HfMoPt₄ in Pmmm by PET-OMat-S (machine-learned potential) -> cell volume per atom 16.2 Å^3/atom
C₆Br₄O₆Ru₂ in C2/m, P = 0.5 GPa by HSE06+D3(BJ) -> cell volume per atom 18.7 Å^3/atom
ZrTaRu in I4mm by PET-OMat-S (machine-learned potential) -> cell volume per atom 17.9 Å^3/atom
FePtNi in I4mm, (110) plane strained biaxially by +1.6% by PET-OMat-S (machine-learned potential) -> cell volume per atom 13.1 Å^3/atom
Sn₂Si₇C in R3m, (0001) plane strained biaxially by -1.5% by HSE06 -> cell volume per atom 20.0 Å^3/atom
LiTiRhPb in F4̄3m, +1% [001] uniaxial strain by PBEsol -> cell volume per atom 15.8 Å^3/atom
Hf₄ZrS₉Te in P3m1 by rVV10 -> cell volume per atom 23.6 Å^3/atom
PtSi4C4Sn in P3m1, +1.5% biaxial strain in the (11-20) plane by PBEsol -> cell volume per atom 12.9 Å^3/atom
CaFAt in P4/nmm by PET-MAD-S 1.6+D3(BJ) (machine-learned potential) -> cell volume per atom 25.9 Å^3/atom
LaRu₂Si₂N in I4/mmm by HISS -> cell volume per atom 15.7 Å^3/atom
LaYPt₂ in Amm2, (001) plane strained biaxially by -0.8% by HISS -> cell volume per atom 23.6 Å^3/atom
Ag₂CaSnS₄ in I4̄2m by LDA -> cell volume per atom 24.1 Å^3/atom
InGa₄P₂Sb₃ in R3m by LDA -> cell volume per atom 25.8 Å^3/atom
Na2HfWO6 in R-3 by HISS+SOC -> cell volume per atom 11.8 Å^3/atom
Al₂PSb in R3m by LDA -> cell volume per atom 24.2 Å^3/atom
Fr2Au6Se3S in Cm by r2SCAN -> cell volume per atom 32.0 Å^3/atom
TiAl₅ in R3̄c by r2SCAN -> cell volume per atom 15.9 Å^3/atom
TaPt3 in Pm-3m by LAK -> cell volume per atom 16.2 Å^3/atom [experiment: TaPt3 (Pmmn): volume = 15.39 Å³/atom (diffraction)]
BiInS₃ in Cmc2₁ by LDA -> cell volume per atom 25.5 Å^3/atom
MgScZr in I4mm by r2SCAN -> cell volume per atom 23.5 Å^3/atom
InN in F4̄3m by PET-OMAD-S (machine-learned potential) -> cell volume per atom 15.5 Å^3/atom [experiment: InN (P63mc): volume = 15.39 Å³/atom (diffraction)]
CaMgLaGa in F4̄3m by OFR2 -> cell volume per atom 26.9 Å^3/atom
SrMgZnAl in F4̄3m, P = 1.5 GPa by HSE06 -> cell volume per atom 22.9 Å^3/atom
Hf3SiO8 in P-43m by SOGGA11 -> cell volume per atom 10.4 Å^3/atom
α-GeTe in R3m by rVV10 -> cell volume per atom 29.4 Å^3/atom [experiment: GeTe (Fm-3m): volume = 27.16 Å³/atom (diffraction)]
RbSc2Cl7 in Cmmm, -1.5% biaxial strain in the (001) plane by LDA -> cell volume per atom 23.9 Å^3/atom
MgSn2S3 in I4/mmm by LDA -> cell volume per atom 21.6 Å^3/atom
RbBrCl2 in R-3m by vdW-DF-cx -> cell volume per atom 30.4 Å^3/atom
Cd₃HgZn₂Te₅Se in Cm by PBEsol -> cell volume per atom 31.0 Å^3/atom
Sc₄PAsBi₂ in P2/m by PBEsol -> cell volume per atom 22.3 Å^3/atom
Ag2MnZrSe4 in Fmm2 by PBEsol -> cell volume per atom 25.7 Å^3/atom
ZrGaAl₂ in I4/mmm by PBEsol -> cell volume per atom 17.2 Å^3/atom